Computed values

CaCuAl (#129) (in the unit cell of CaPtAl) was studied in DFT (PBEsol), where its density of electronic states g(E) within roughly 0.2 eV on either side of the Fermi level equals 0.523 states/eV per atom, its orientationally averaged unscreened plasma frequency equals 5.370 eV, its ħω_p,ab equals 6.225 eV, its bare c-axis plasma frequency ω_p,c equals 3.006 eV, its bulk resistivity × MFP, directional mean equals 11.80 10⁻¹⁶ Ω m² and its product of resistivity and electron mean free path in the ab plane equals 8.993 10⁻¹⁶ Ω m².
Sc4As3S (#65) ((001) biaxial strain, ε = -2%) was studied in DFT-LDA, where its density of electronic states g(E) within roughly 0.2 eV on either side of the Fermi level equals 0.232 states/eV per atom, its E_strained − E_unstrained equals 10.51 meV/atom and its mean in-plane stress σ_∥ (positive = tensile) equals -4.557 GPa.
Ta2W2Ir (#139) was studied in DFT (PBEsol), where its density of electronic states g(E) within roughly 0.2 eV on either side of the Fermi level equals 0.755 states/eV per atom, its G_Hill equals 86.15 GPa, its E_VRH equals 234.9 GPa, its single-crystal elastic constant C11 equals 371.0 GPa, its single-crystal elastic constant C12 equals 281.6 GPa and its single-crystal elastic constant C13 equals 212.8 GPa.
CaGa3Al (#107) (in the unit cell of BaGa3Al) was studied in hybrid DFT (HSE06), where its density of electronic states g(E) within roughly 0.2 eV on either side of the Fermi level equals 0.213 states/eV per atom.
Within rev-vdW-DF2, Nb2SnS2Se4 (#156) is found to have a density of electronic states g(E) within roughly 0.2 eV on either side of the Fermi level of 0.520 states/eV per atom.
Within DFT-LDA, Nb3Co2Al3 (P-62m) (on the lattice of Nb3Co2In3) is found to have a density of electronic states g(E) within roughly 0.2 eV on either side of the Fermi level of 1.106 states/eV per atom and a largest atomic spin magnetic moment of 0.000 Bohr magnetons.
TaCuGe (#194) was studied in LAK, where its density of electronic states g(E) within roughly 0.2 eV on either side of the Fermi level equals 0.644 states/eV per atom.
Within WC, Nb3VP4 (#156) is found to have a density of electronic states g(E) within roughly 0.2 eV on either side of the Fermi level of 0.625 states/eV per atom.
Hg2Cu3S3Te2 (#160) was studied in hybrid DFT (HSE06), where its density of electronic states g(E) within roughly 0.2 eV on either side of the Fermi level equals 0.465 states/eV per atom.
β-CoGa was studied in SG4, where its density of electronic states g(E) within roughly 0.2 eV on either side of the Fermi level equals 0.702 states/eV per atom and its average Fermi velocity equals 2.648 10⁵ m/s.
SrAg2Ga2 (I4/mmm) was studied in mBEEF, where its density of electronic states g(E) within roughly 0.2 eV on either side of the Fermi level equals 0.417 states/eV per atom.
TaMoRu4Rh2 (P4/mmm) was studied in DFT (r2SCAN), where its density of electronic states g(E) within roughly 0.2 eV on either side of the Fermi level equals 0.839 states/eV per atom.
Within DFT (PBEsol), Ti2Si3 (#43) is found to have a density of electronic states g(E) within roughly 0.2 eV on either side of the Fermi level of 0.588 states/eV per atom, a G_Hill of 66.47 GPa, an E_VRH of 173.6 GPa, a Poisson's ratio (Voigt–Reuss–Hill average) of 0.306, a polycrystalline longitudinal sound velocity of 7.436 km/s and a transverse sound velocity v_t of the polycrystalline aggregate of 3.930 km/s.
BaMgAl (#139) was studied in DFT (r2SCAN), where its density of electronic states g(E) within roughly 0.2 eV on either side of the Fermi level equals 0.634 states/eV per atom.
Sc2Zn (Cmcm) was studied in hybrid DFT (HSE06), where its density of electronic states g(E) within roughly 0.2 eV on either side of the Fermi level equals 0.742 states/eV per atom.
Within DFT (r2SCAN), Al (#189) (remark: doubtful: the k-mesh, or the interpolation on it, may be too coarse) is found to have a density of electronic states g(E) within roughly 0.2 eV on either side of the Fermi level of 0.393 states/eV per atom.
Within HSE12s, Sc4Sb3Se (Pm-3m) is found to have a density of electronic states g(E) within roughly 0.2 eV on either side of the Fermi level of 0.238 states/eV per atom.
Ti2TaRh (#123) was studied in rev-vdW-DF2, where its density of electronic states g(E) within roughly 0.2 eV on either side of the Fermi level equals 0.961 states/eV per atom and its average Fermi velocity equals 3.387 10⁵ m/s.
Ba2Ta2Se2OF2 (#139) (in the unit cell of Ba2V2Se2OF2) was studied in DFT-LDA, where its density of electronic states g(E) within roughly 0.2 eV on either side of the Fermi level equals 0.418 states/eV per atom.
Within v2-sregTM, Hf2TaVC4 (#65) is found to have a density of electronic states g(E) within roughly 0.2 eV on either side of the Fermi level of 0.408 states/eV per atom.
Within DFT (r2SCAN), HfAuZn (#187) is found to have a density of electronic states g(E) within roughly 0.2 eV on either side of the Fermi level of 0.618 states/eV per atom, an average Fermi velocity of 5.399 10⁵ m/s, an orientationally averaged unscreened plasma frequency of 5.582 eV, a ħω_p,ab of 4.289 eV, a bare c-axis plasma frequency ω_p,c of 7.529 eV and a bulk resistivity × MFP, directional mean of 9.637 10⁻¹⁶ Ω m².
MgInCu3Ag (#160) was studied in HSE12s, where its density of electronic states g(E) within roughly 0.2 eV on either side of the Fermi level equals 0.372 states/eV per atom.
Within DFT-LDA, Cu3PSe4 (#215) is found to have a density of electronic states g(E) within roughly 0.2 eV on either side of the Fermi level of 0.372 states/eV per atom.
Within PBEsol+SOC, Sr2Cu2CoO2S2 (#139) is found to have a density of electronic states g(E) within roughly 0.2 eV on either side of the Fermi level of 0.387 states/eV per atom, a largest atomic spin magnetic moment of 1.608 Bohr magnetons and a highest atom-resolved orbital moment m_L in absolute value of 0.077 Bohr magnetons. Experimentally, it has an ordered moment of 3.81 μB (for Co, powder neutron diffraction).